First-principles data

According to r²SCAN+D3(BJ)-ATM, tetragonal La₃O₄At in P4/mmm has an effective mass of electrons of 1.54 m_0.
According to optPBE-vdW, Rb2BiSbO4 in C2 (+3% uniaxial strain along [100]) has an atomic volume of 22 Å³ per atom.
According to HLE16, orthorhombic magnesium orthogermanate in Imma (remark: doubtful) has a hole effective mass (harmonic mean over directions) of 4.018 m_0.
At the HSEsol level, tetragonal Ti₃MnFe₂ in P4/mmm (at 8 GPa) shows a total magnetic moment per atom of 0.1 μB/atom.
According to r²SCAN, tetragonal TaIrRhZn in I4̄m2 has a unit-cell parameter a of 4.102 Å, a c of 6.973 Å, a calculated density of 15.32 g/cc, an average distance from each atom to its closest neighbor of 2.692 Å, a distance from rhodium to the closest atom in its first coordination shell of 2.692 Å and a distance from rhodium to the furthest atom in its first coordination sphere of 2.901 Å.
According to rVV10, tetragonal SnGe₂SiTe₈ in P4̄ has a calculated VBM–CBM gap of 0.5 eV.
According to HSE, rhombohedral YLuPdZnO₆ in R3 has a maximum phonon frequency at Γ (simulation cell) of 664.7 cm-1 and an enthalpy of mixing ΔH_mix from the R3̄ end members Y₂PdZnO₆ and Lu₂PdZnO₆ of 0.575 meV per atom.
According to SCAN+rVV10, rhombohedral Ga₇AlAs₇Bi in R3m (remark: doubtful: it includes the strain energy of another functional's geometry) has a formation enthalpy of -0.3 eV per atom.
At the r²SCAN level, orthorhombic Ti₆O in Cmmm shows a ρ(300 K) of 44 μΩ·cm.
According to HSE, tetragonal Si₇C in P4̄m2 (at 10 GPa) has an average DOS within approximately ±0.2 eV of the Fermi level of 0.015 states/eV per atom.
According to DFT-LDA, rhombohedral SrCaNCl in R3̄m has a formation enthalpy of -2.0 eV per atom.
At the HSE level, orthorhombic PdO₂F in C222₁ shows a frequency of the lowest Γ-point optical mode (negative values denote imaginary frequencies) of 84.06 cm-1.
At the GGA-PBEsol level, monoclinic potassium thiotellurite in Cc (remark: without LO-TO splitting) shows a maximum zone-center phonon frequency (no LO-TO splitting) of 351 cm-1. As measured, K2TeS3 (P21/c) has a highest zone-centre phonon of 371 cm⁻¹ (far-infrared spectroscopy).
According to PET-MAD-S 1.6 (machine-learned potential), monoclinic Rb₂InSbTe₄ in P2/m has an atomic volume of 37 Å³ per atom.
At the r²SCAN level, orthorhombic CaZn₄SeTe₄ in Imm2 shows a calculated density of 4.944 g/cc, an average distance from each atom to its closest neighbor of 2.648 Å, a unit-cell parameter a of 4.339 Å, a b of 4.344 Å, a c of 31.75 Å and a mean distance d_avg of the 4 nearest atoms from the Ca site of 3.016 Å.
According to rVV10, monoclinic Ga₄Te₃Se in Pm (+4.5% shear strain between [100] and [010]) has an energy relative to the unstrained structure of 4.854 meV per atom and a shearing stress (τ) of 1.144 GPa.